| Crystal | Symmetry | System | Method | Remark | Result | measured |
|---|---|---|---|---|---|---|
| TaWS4 | - | sheet | PBEsol | without LO-TO splitting | highest optical phonon frequency at Γ 397 cm-1 | - |
| tetragonal AlScN2 | P4/mmm | - | GW (G₀W₀@PBE) | - | calculated direct band gap 1.625 eV | - |
| orthorhombic TiGe2O6 | C222 | - | r2SCAN | - | calculated direct band gap 4.780 eV | - |
| SnHfS4 | - | two-dimensional crystal | PBEsol | - | E_vac − E_CBM 6.26 eV | - |
| tetragonal Ba3O2Se | I4/mmm | - | LDA | - | V/N 25.9 Å^3/atom | - |
| monoclinic Ni2PdPtGe4 | Pm | (001) biaxial strain, ε = -2% | r2SCAN | doubtful: the average over energy may be far from the value at the Fermi level itself, and can even change the other way | average DOS within approximately ±0.2 eV of the Fermi level 0.311 states/eV per atom | - |
| orthorhombic NiCoB | Ima2 | (001) biaxial strain, ε = -1.6% | PBEsol | - | magnetization M 0.09 μB/atom | - |
| orthorhombic NbP | Pnma | - | PBEsol | - | V/N 15.8 Å^3/atom | - |
| L21 AlFeCo2 | - | - | PBE | - | V/N 11.6 Å^3/atom | - |
| B1 CdSe | - | initially in the B1 phase | PBE+D4 | - | arithmetic mean of the Voigt and Reuss shear moduli 32.22 GPa; aggregate Young's modulus Y (VRH) 83.28 GPa; energy difference ΔE with respect to the wurtzite phase 54.01 meV atom⁻¹ | CdSe (P63mc): shear modulus = 15 GPa (polycrystal, 298 K), Young's modulus = 50 GPa |
| Al2PAs | R3m | +2.4% biaxial strain in the (0001) plane | PBE | without LO-TO splitting | highest optical phonon frequency at Γ 402 cm-1 | - |
| Mg8S4Se3Te | P3m1 | +2.25% biaxial strain in the (0001) plane, other dimensions held | PBE | - | hole effective mass mh* harmonically averaged over directions 0.500 m0; strain-induced change in total energy 8.580 meV atom⁻¹; average in-plane normal stress (+ tensile, − compressive) 2.289 GPa | - |
| hexagonal RhLi | P-6m2 | -3% biaxial (0001) strain at constant perpendicular cell length | LDA | - | average DOS within approximately ±0.2 eV of the Fermi level 0.626 states/eV per atom; mean Fermi velocity ⟨vF⟩ 5.100 10⁵ m/s; strain-induced change in total energy 37.50 meV atom⁻¹; average in-plane normal stress (+ tensile, − compressive) -17.48 GPa | - |
| tetragonal Hf2Y2O5Se2 | I4/mmm | at 4 GPa | PET-OMAD-S (machine-learned potential) | - | V/N 16.3 Å^3/atom | - |
| Bi2SSeTe | - | two-dimensional crystal | PBE | doubtful | valence band maximum below the vacuum level 6.31 eV | - |
| cubic VGe3 | Pm-3n | - | SevenNet-0 (machine-learned potential) | - | V/N 16.5 Å^3/atom | - |
| rhombohedral HfMg2GeO6 | R3 | - | MACE-MPA-0 (machine-learned potential) | - | c44 83.53 GPa; Poisson's ratio (Voigt–Reuss–Hill average) 0.267; aggregate compressional wave velocity VP 6.545 km s⁻¹; polycrystalline transverse sound velocity 3.691 km s⁻¹; Debye temperature from elastic constants 553.0 K | - |
| tetragonal NiMn2Si | I-4m2 | - | PBEsol | doubtful | average DOS within approximately ±0.2 eV of the Fermi level 0.793 states/eV per atom; mean Fermi velocity ⟨vF⟩ 1.772 10⁵ m/s; spin polarization near EF 4.55 %; max. atomic spin moment ms 1.811 Bohr magnetons | - |
| hexagonal Co7Si4 | P-6m2 | ferromagnetic (11-20) planes stacked antiferromagnetically | PBE | - | magnetization M 0.00 μB/atom | - |
| rutile SnO2 | - | (001) biaxial strain, ε = +3% | RPBE | - | V/N 13.4 Å^3/atom | unstrained SnO2 (P42/mnm): volume = 11.92 Å³/atom (diffraction) |
| rhombohedral Mg5SSe4 | R3m | - | PET-OMat-S (machine-learned potential) | - | c44 13.39 GPa; Poisson's ratio (Voigt–Reuss–Hill average) 0.347; aggregate compressional wave velocity VP 4.742 km s⁻¹; polycrystalline transverse sound velocity 2.293 km s⁻¹; Debye temperature from elastic constants 258.4 K | - |
| orthorhombic Fe3MgK4F12 | Cmmm | - | PBE+U | - | magnetization M 0.60 μB/atom | - |
| monoclinic AlGaAs2 | Cm | (100) biaxial strain, ε = +1.6% | PBEsol | - | a-axis length 14.88 Å; b-axis length 4.079 Å; c lattice constant 7.050 Å; theoretical density 4.344 g cm⁻³; mean nearest-neighbour distance 2.474 Å; smallest first-neighbour distance of aluminum 2.471 Å | - |
| beta-Si3N4 | P6_3/m | (0001) biaxial strain, ε = +2.4% | GFN1-xTB (tight binding) | - | strain-induced change in total energy 16.31 meV atom⁻¹; average in-plane normal stress (+ tensile, − compressive) 9.348 GPa | - |